Computed values

Task: estimate the DFT-HSE06 result for orthorhombic HfNb<sub>2</sub>B<sub>4</sub> in No. 71 (remark: doubtful: it includes the strain energy of another functional's geometry).
Answer: ΔH<sub>f</sub> -0.98 eV/atom

Task: estimate the SevenNet-0 (machine-learned potential) result for monoclinic Ca<sub>3</sub>Hf<sub>2</sub>SnN<sub>6</sub> in No. 12.
Answer: shear sound speed (polycrystalline) 3.323 km s⁻¹ and θ<sub>D</sub> from the mean sound velocity 464.4 K

Task: estimate the DFT (LDA) result for a slab cut parallel to the (111) plane of CmPd<sub>3</sub> (~7 Å thick, outermost Cm replaced by Pb) (remark: doubtful).
Answer: mean density of states in a window of roughly ±0.2 eV centred on E<sub>F</sub> 0.444 states/eV per atom

Q: What does r2SCAN+D3(BJ) give for a 2D sheet of monoclinic In<sub>6</sub>TeS<sub>2</sub>Se<sub>3</sub> in No. 8 (1L) (remark: doubtful)?
A: The conduction band minimum below the vacuum level is 4.11 eV.

Q: What does DFT-PBEsol give for orthorhombic BeZn<sub>3</sub>Te<sub>2</sub>S<sub>2</sub> in No. 35?
A: The ΔH<sub>f</sub> is -0.55 eV/atom.

Q: What does DFT-HSE06 give for a tetragonal MgAc<sub>2</sub>O<sub>4</sub>(100) slab in No. 139 (film 7.9 angstroms in thickness)?
A: The conduction band minimum below the vacuum level is 1.27 eV.

Task: estimate the r2SCAN+D3(BJ) result for monoclinic NbMo<sub>3</sub>S<sub>2</sub>Se<sub>6</sub> in No. 8.
Answer: mean density of states in a window of roughly ±0.4 eV centred on E<sub>F</sub> 0.276 states/eV per atom

Q: What does DFT-r2SCAN give for orthorhombic Sc<sub>4</sub>BiS<sub>3</sub> in No. 47?
A: The mean density of states in a window of roughly ±0.4 eV centred on E<sub>F</sub> is 0.512 states/eV per atom.

Q: What does DFT (LDA) give for tetragonal Hf<sub>2</sub>NiAg<sub>3</sub> in No. 99?
A: The mean density of states in a window of roughly ±0.2 eV centred on E<sub>F</sub> is 0.483 states/eV per atom and the highest spin magnetic moment among all atomic sites is 0.000 μ_B.

Q: What does DFT-r2SCAN give for a tetragonal LaSc<sub>2</sub>In<sub>3</sub>(101) slab in No. 123 (film 10.3 angstroms in thickness)?
A: The avg. NN distance r<sub>NN</sub> is 3.058 Å, the slab thickness between the outermost nuclei is 8.761 Å and the minimum distance between any two atoms is 2.912 Å.

Task: estimate the DFT-r2SCAN result for Ba2Au6Tl3In3 in Pm.
Answer: crystal density 11.27 g/cm3, avg. NN distance r<sub>NN</sub> 2.908 Å, a-axis lattice constant 8.072 Å, lattice parameter b 4.707 Å, length of lattice vector c 9.357 Å and β (conventional cell) 90.31 deg

Task: estimate the DFT (LDA) result for tetragonal MgZnSe<sub>2</sub> in No. 122.
Answer: calculated lowest direct band-gap energy E<sub>dir</sub> 1.717 eV

Task: estimate the HSEsol result for an orthorhombic Ti<sub>5</sub>Ru<sub>6</sub>Sb(001) slab in No. 71 (film 19.6 angstroms in thickness).
Answer: electron work function 4.79 eV

Task: estimate the TASK result for the neutral lithium interstitial in hexagonal LaH<sub>3</sub>O<sub>3</sub> (periodic cell with 28 atoms).
Answer: calculated largest gap near E<sub>F</sub> 3.836 eV and calculated HOMO-LUMO gap 1.976 eV

Task: estimate the HSE12s result for a tetragonal RbMnP(101) slab in No. 129 (film 14.5 angstroms in thickness).
Answer: calculated band gap 0.00 eV

Q: What does DFT-r2SCAN give for substitutional gold on the rhodium site in hexagonal TiRh<sub>3</sub> in No. 194 (on 1 of 18 sublattice sites)?
A: The a-axis lattice constant is 5.478 Å, the length of lattice vector c is 4.355 Å, the average nearest-neighbor distance at the 12-coordinate dopant site is 2.754 Å and the volumetric strain based on volume per atom is 1.009 %.

Q: What does DFT-PBEsol give for substitutional cadmium on the aluminum site (site 2 of 4) in trigonal ScIn<sub>3</sub>Al<sub>4</sub>N<sub>8</sub> in No. 156 (dopant: Cd, 8.33%) (remark: doubtful)?
A: The M<sub>tot</sub> per cell is 0.496 μ_B and the highest spin magnetic moment among all atomic sites is 0.054 μ_B.

Q: What does DFT-HSE06 give for the neutral carbon interstitial in rhombohedral BaMo<sub>6</sub>Te<sub>8</sub> in No. 148 (periodic cell with 30 atoms) (remark: doubtful: the average over energy may be far from the value at the Fermi level itself, and can even change the other way)?
A: The mean density of states in a window of roughly ±0.4 eV centred on E<sub>F</sub> is 0.240 states/eV per atom.

Task: estimate the r2SCAN+rVV10 result for a tetragonal Pt<sub>2</sub>Ni<sub>3</sub>(110) slab in No. 139 (film 7.6 angstroms in thickness) (remark: doubtful).
Answer: total magnetic moment per atom 0.62 μB/atom

Q: What does PET-OMat-S (machine-learned potential) give for substitutional copper on the cadmium site in monoclinic MgCd<sub>2</sub>ZnO<sub>4</sub> in No. 12 (on 1 of 8 sublattice sites)?
A: The substitutional energy is 1.48 eV.

Task: estimate the vdW-DF2 result for Nb9Te16Se2 in Cm (middle pair) (remark: doubtful: it includes the strain energy of another functional's geometry).
Answer: binding energy E<sub>b</sub> of the defect pair (negative for attraction) 0.156 eV

Q: What does DFT-HSE06 give for orthorhombic Cd<sub>2</sub>ZnSSe<sub>2</sub> in No. 36?
A: The ΔH<sub>f</sub> is -0.81 eV/atom.

Task: estimate the DFT-HSE06 result for substitutional gallium on the gold site in hexagonal Hf<sub>4</sub>AuGeN<sub>2</sub> in No. 187 (on 1 of 4 sublattice sites) (remark: doubtful: it includes the strain energy of another functional's geometry).
Answer: substitutional energy -0.05 eV

Task: estimate the TM result for a trigonal SrMgCu<sub>2</sub>Zn<sub>2</sub>(11-20) slab in No. 164 (film 8.6 angstroms in thickness) (remark: doubtful).
Answer: mean density of states in a window of roughly ±0.2 eV centred on E<sub>F</sub> 0.625 states/eV per atom

Task: estimate the DFT-r2SCAN result for a monoclinic CoPdAs<sub>6</sub>(100) slab in No. 12 (film 8.4 angstroms in thickness).
Answer: calculated band gap 0.00 eV

Task: estimate the DFT-PBEsol result for trigonal Pd<sub>13</sub>Tl<sub>9</sub> in No. 164.
Answer: mean density of states in a window of roughly ±0.4 eV centred on E<sub>F</sub> 0.365 states/eV per atom

Task: estimate the DFT-r2SCAN result for the neutral oxygen vacancy (next to 2 Pt and 1 Sn) in a sheet of SnPtO<sub>4</sub> (periodic cell with 36 atoms) (remark: doubtful).
Answer: ionization potential (IP) 7.48 eV

Task: estimate the DFT-PBEsol result for monoclinic H<sub>4</sub>FeO<sub>2</sub>Br<sub>2</sub> in No. 12.
Answer: calculated largest gap near E<sub>F</sub> 0.452 eV and calculated HOMO-LUMO gap 0.000 eV

Task: estimate the vdW-DF-C09 result for substitutional silver on the scandium site in wolframite-type scandium tantalate in No. 13 (on 1 of 4 sublattice sites).
Answer: M<sub>tot</sub> per cell 1.978 μ_B and highest spin magnetic moment among all atomic sites 0.710 μ_B

Task: estimate the HSEsol result for a trigonal SrRu<sub>2</sub>O<sub>6</sub>(11-20) slab in No. 162 (film 7.9 angstroms in thickness).
Answer: calculated band gap 0.00 eV
When bulk SrRu2O6 (P-31m) is measured, the band gap is 0.4 eV (single crystal, 10 K, Ru L3 RIXS).

Task: estimate the DFT-HSE06 result for trigonal Sm<sub>2</sub>CN<sub>2</sub>O<sub>2</sub> in No. 164.
Answer: total magnetic moment per atom 1.43 μB/atom

Q: What does r2SCAN+D3(BJ) give for a neutral S vacancy (site 3 of 7) in ZrSn3S7Te in P3m1 (36-atom cell)?
A: The mean density of states in a window of roughly ±0.4 eV centred on E<sub>F</sub> is 0.179 states/eV per atom.